[DFT (PBEsol)] MnNiGa2 (space group P4/mmm): magnetic moment = 0.52 μB/atom
[hybrid DFT (HSE06)] orthorhombic Li₅MnPt₆ (space group Immm), constrained to the Mg₅MnPt₆ lattice: magnetic moment = 0.39 μB/atom
[DFT (LDA)] tetragonal MoCrIr₆ (space group P4/mmm), ε_[100] = -4.5%, uniaxial: magnetic moment = 0.22 μB/atom
[DFT (r2SCAN)] cubic Pt₇Ni (space group Fm3̄m), ε_[111] = -3%, uniaxial: magnetic moment = 0.36 μB/atom
[DFT (r2SCAN)] tetragonal CoPt₂Pd (space group P4/mmm): magnetic moment = 0.76 μB/atom
[DFT (PBEsol)] hexagonal AgMnS₂ (space group P6₃/mmc), constrained to the AgNiS₂ lattice: magnetic moment = 0.51 μB/atom
[hybrid DFT (HSE06)] rhombohedral CrWN₂ (space group R3m), parallel spins: magnetic moment = 0.63 μB/atom
[DFT (r2SCAN)] tetragonal FeCo₂Rh (space group I4̄m2): magnetic moment = 1.91 μB/atom
[AM05] monoclinic MnTi₂Se₄ (space group C2/m), two-up, one-down spin sequence: magnetic moment = 0.17 μB/atom
[BEEF-vdW] tetragonal CrPt₄AuP (space group P4/mmm), constrained to the CrPt₄CoP lattice: magnetic moment = 0.55 μB/atom
[DFT (PBEsol)] cubic BaFeO3 (space group Pm-3m), -1.2% uniaxial strain along [111]: magnetic moment = 0.70 μB/atom [expt.: unstrained BaFeO3 (cubic perovskite, Pm-3m): saturation moment per atom = 0.7 μB (powder, in a saturating field, magnetisation)]
[hybrid DFT (HSE06)] trigonal Co₄Pd₃Ni₃ (space group P3m1), ε_[112̄0] = -1%, uniaxial: magnetic moment = 1.13 μB/atom
[PBEsol+SOC] tetragonal FeZn₂InN (space group P4/mmm) (remark: not the ground state): magnetic moment = 0.11 μB/atom
[AM05+SOC] tetragonal Co₂RuNi₂Al₅ (space group P4mm): magnetic moment = 0.02 μB/atom
[hybrid DFT (HSE06)] tetragonal HfZrIr₂Co₂In₂ (space group P4̄m2), under biaxial strain of -0.8% in the (001) plane: magnetic moment = 0.25 μB/atom
[optPBE-vdW] rhombohedral Nb₂Cr₃Fe (space group R3̄m): magnetic moment = 0.21 μB/atom
[AM05] orthorhombic Ir₃Co₂ (space group Cmmm): magnetic moment = 0.70 μB/atom
[r2SCAN+rVV10] tetragonal LaCrCl₂F₄ (space group I4/mmm), opposite spins on successive (110) layers: magnetic moment = 0.00 μB/atom
[DFT (PBEsol)] orthorhombic SrNiO₂ (space group Cmcm), constrained to the SrZnO₂ lattice: magnetic moment = 0.45 μB/atom
[DFT (LDA)] monoclinic MnV₂S₂Se₂ (space group C2/m), two-up, one-down spin sequence: magnetic moment = 0.07 μB/atom
[LDA (VWN)] tetragonal Fe₂CoNi (space group P4/mmm), under biaxial strain of -4.5% in the (110) plane: magnetic moment = 1.84 μB/atom
[WC] monoclinic MnAu₆Zn (space group C2/m): magnetic moment = 0.52 μB/atom
[DFT (r2SCAN)] monoclinic Co₁₀CuPd (space group Cm): magnetic moment = 1.51 μB/atom
[DFT (LDA)] trigonal Rb₂LiMnH₆ (space group P3̄m1): magnetic moment = 0.20 μB/atom
[DFT (r2SCAN)] monoclinic Sr₂CoB₂O₆ (space group C2/m): magnetic moment = 0.27 μB/atom
[DFT (r2SCAN)] trigonal Mn₆CN₂ (space group P3̄1m), at 10 GPa: magnetic moment = 1.58 μB/atom
[DFT (r2SCAN)] orthorhombic UAs₂ (space group Pnma), +3.6% biaxial (100) strain at constant perpendicular cell length: magnetic moment = 0.67 μB/atom
[DFT (PBEsol)] rhombohedral LaMnP₂ (space group R3̄m), constrained to the LaTiP₂ lattice: magnetic moment = 0.50 μB/atom
[DFT (r2SCAN)] monoclinic Co₂Pd₃Ni (space group C2/m): magnetic moment = 0.99 μB/atom
[DFT (PBEsol)] tetragonal CrPd₅Cu₂ (space group I4/mmm) (remark: not the ground state): magnetic moment = 0.33 μB/atom
[BEEF-vdW] rhombohedral Er₂NO (space group R3̄m) (remark: not the ground state): magnetic moment = 1.27 μB/atom
[DFT (r2SCAN)] Fe2Pt3Ni2 (space group Cm), -2% biaxial strain in the (010) plane: magnetic moment = 1.21 μB/atom